LaAsI6 (R3) by LDA -> formation energy -1.24 eV atom⁻¹
orthorhombic CoNi₂Cu₃ (Pmmm, #47) by MACE-MPA-0 (machine-learned potential) -> formation energy 0.01 eV atom⁻¹
γ-tellurium dioxide by GGA-PBEsol (remark: doubtful: it includes the strain energy of another functional's geometry) -> formation energy -1.09 eV atom⁻¹ [measured: TeO2 (P41212): formation enthalpy -77.3 kcal/mol (298 K)]
monoclinic InGa₂Se₃ (Cm, #8), sheet, 1L by LDA (remark: doubtful: it includes the strain energy of another functional's geometry) -> formation energy -0.48 eV atom⁻¹
In2Ga3As5 (C2) by GGA-PBE (remark: doubtful: it includes the strain energy of another functional's geometry) -> formation energy -0.29 eV atom⁻¹
In4Se3S (P3m1) by optB86b-vdW (remark: doubtful: it includes the strain energy of another functional's geometry) -> formation energy -0.51 eV atom⁻¹
hexagonal PbZnTe₂ (P6₃mc, #186), sheet, 1L by PET-OMat-S+D3(BJ) (machine-learned potential) -> formation energy -0.09 eV atom⁻¹
monoclinic MoReNi₄ (C2/m, #12) by GGA-PBEsol (remark: doubtful: it includes the strain energy of another functional's geometry) -> formation energy -0.08 eV atom⁻¹
orthorhombic CsRb₆Na₅O₁₂ (Pmm2, #25) by WC (remark: doubtful: it includes the strain energy of another functional's geometry) -> formation energy -0.99 eV atom⁻¹
rhombohedral BiSbSeTe₂ (R3m, #160) by optB88-vdW (remark: doubtful: it includes the strain energy of another functional's geometry) -> formation energy -0.19 eV atom⁻¹
monoclinic NbTi₃O₈ (C2/m, #12) by LDA (remark: doubtful: it includes the strain energy of another functional's geometry) -> formation energy -3.29 eV atom⁻¹
tetragonal TaRuNiAl (P4mm, #99) by WC (remark: doubtful: it includes the strain energy of another functional's geometry) -> formation energy -0.44 eV atom⁻¹
beta-silicon nitride by PBE+D3(BJ) (remark: doubtful: it includes the strain energy of another functional's geometry) -> formation energy -1.12 eV atom⁻¹ [measured: formation enthalpy -828 kJ/mol, or -1.226 eV/atom (powder, 298.15 K, fluorine combustion calorimetry)]
monoclinic Al₂Ga₄Se₃S₃ (Cm, #8) by r2SCAN+rVV10 (remark: doubtful: it includes the strain energy of another functional's geometry) -> formation energy -0.82 eV atom⁻¹
Mn4Se3Te (Amm2), sheet, 1 layer by PBE+D3(BJ) -> formation energy -0.16 eV atom⁻¹
monoclinic Bi₂InSbTe₃Se₃ (Cm, #8) by PBE+D3(BJ) -> formation energy -0.28 eV atom⁻¹
monoclinic Co₃NiSi₂ (P2₁/m, #11) by LDA -> formation energy -0.60 eV atom⁻¹
Mo3ReS8 (Cm), sheet, 1 layer by r2SCAN+rVV10 (remark: doubtful: it includes the strain energy of another functional's geometry) -> formation energy -0.82 eV atom⁻¹
monoclinic In₃Ga₃Se₅Te (Cm, #8), sheet, 1L by r2SCAN+D3(BJ) -> formation energy -0.56 eV atom⁻¹
triclinic In₈AlGa₃P₁₂ (P1, #1) by PET-OMAD-S (machine-learned potential) -> formation energy -0.27 eV atom⁻¹
As₂Se₃ (arsenic selenide), sheet by LDA (remark: doubtful: it relaxed to a cell whose proportions differ from the given one's by over 8%) -> formation energy 0.03 eV atom⁻¹
orthorhombic HfZrO₄ (HZO) (Cmmm, #65) by r²SCAN -> formation energy -3.81 eV atom⁻¹
GaAlAsSb (P3m1) by PET-OMAD-S (machine-learned potential) -> formation energy -0.23 eV atom⁻¹
orthorhombic WMoTe₄ (Pmmn, #59), sheet, 1L by LDA -> formation energy -0.04 eV atom⁻¹